First-principles data

- SiGe (I-4m2): DFT (PBEsol) lowest zone-center optical phonon frequency (negative if imaginary) 82.74 cm^-1
- lithium aluminum hafnium oxide (LiAlHf2O6) (Pmm2): DFT (PBEsol) electron effective mass m* 0.48 m₀
- intermetallic PtNi3Ga4 (R3), +1.5% equibiaxial strain in (0001): PET-MAD-S 1.6 (machine-learned potential) E(ε) − E(0) 3.798 meV atom⁻¹, mean in-plane stress σ∥ (positive = tensile) 3.027 GPa
- manganese aluminium boride MAB phase: PW91 magnetic moment 0.11 μB per atom
- intermetallic CeAg2Ga2 (I4/mmm): DFT-LDA magnetic moment 0.13 μB per atom
- NaLuSSe (I4_1md), +0.5% axial strain in the [110] direction: PBE+D3 hole conductivity effective mass (directional harmonic mean) 0.511 m₀, E(ε) − E(0) 0.222 meV atom⁻¹, uniaxial stress (tension positive) 0.537 GPa
- bismuth manganese aluminum oxide (BiMnAl2O6) (R3): r2SCAN meta-GGA magnetic moment 0.40 μB per atom
- 1T-stannic selenide: GW (G₀W₀@PBE) theoretical direct band gap 1.307 eV [measured: smallest direct gap = 1.62 eV (CdI2 type, single crystal, 300 K, forbidden direct transitions, optical absorption edge)]
- 4H-carborundum, (0001)-plane biaxial strain: +2.25%, cell clamped out of plane: DFT-LDA (remark: without LO-TO splitting) maximum zone-center phonon frequency (no LO-TO splitting) 890 cm^-1 [measured: unstrained SiC (3-layer polytype, F-43m): highest zone-centre phonon = 795 cm⁻¹ (Raman)]
- indium aluminum antimonide (In2AlSb3) (P3m1), -2% axial strain in the [11-20] direction: DFT (PBE) average volume per atom 34.4 Å³ per atom
- ReSnS3Te (P3m1): PBE+D3(BJ) theoretical band gap Eg 0.00 eV
- Sn3STe2 (P-3m1), +1% axial strain in the [0001] direction: DFT (PBE) average volume per atom 30.1 Å³ per atom
- Ag3BO3 (silver(I) orthoborate) (R32), +2.4% axial strain in the [0001] direction: r2SCAN meta-GGA average volume per atom 13.5 Å³ per atom [measured: unstrained Ag3BO3 (R32): volume = 13.59 Å³/atom (diffraction)]
- titanium yttrium aluminum oxide (TiYAl2O6) (I-42m): SevenNet-l3i5 (machine-learned potential) (remark: without LO-TO splitting) maximum zone-center phonon frequency (no LO-TO splitting) 787 cm^-1
- In2AsSb (R3m): DFT (PBEsol) heat of formation -0.11 eV atom⁻¹
- GaTlSeTe (P-6m2), 1 GPa: MACE-MPA-0+D3(BJ) (machine-learned potential) average volume per atom 28.2 Å³ per atom
- BaMnPAs (I4/mmm), at 1 GPa: DFT (PBEsol) volumetric strain -1.696 %
- intermetallic ReRu4Ir3 (P3m1), -1% equibiaxial strain in (11-20): DFT (PBEsol) electronic density of states near the Fermi level (within about 0.2 eV) 0.736 states/eV per atom, E(ε) − E(0) 6.780 meV atom⁻¹, mean in-plane stress σ∥ (positive = tensile) -7.869 GPa
- magnesium cadmium mercury selenide (MgCdHgSe3) (P3m1), -1.6% equibiaxial strain in (11-20): mBJ theoretical direct band gap 1.213 eV
- LaYO3 (lanthanum yttriate) (P3m1): PET-OMat-S (machine-learned potential) (remark: without LO-TO splitting) maximum zone-center phonon frequency (no LO-TO splitting) 480 cm^-1
- ZrMo5N6 (C2/m), +1% biaxial strain in the (010) plane: DFT (PBEsol) unit-cell edge length a 15.02 angstrom, length of lattice vector b 2.858 angstrom, c 5.748 angstrom, density ρ 8.820 g/cm^3, mean NN distance 2.159 angstrom, shortest Zr nearest-neighbour distance 2.242 angstrom
- hafnium tantalum niobium oxide (HfTa2NbO8) (Imm2), -0.8% equibiaxial strain in (100): DFT (PBE) electronic density of states near the Fermi level (within about 0.4 eV) 0.367 states/eV per atom, E(ε) − E(0) 2.635 meV atom⁻¹, mean in-plane stress σ∥ (positive = tensile) -4.247 GPa
- Cd3GeO4 (Cm): rev-vdW-DF2 electronic density of states near the Fermi level (within about 0.2 eV) 0.190 states/eV per atom
- Al3As2Sb (I-4m2): DFT-LDA single-crystal elastic constant C13 49.64 GPa, single-crystal elastic constant C33 100.8 GPa, single-crystal elastic constant C44 48.77 GPa, VRH Poisson's ratio 0.260, empirical Vickers hardness estimate 5.806 GPa, longitudinal acoustic velocity (polycrystalline average) 5.428 km/s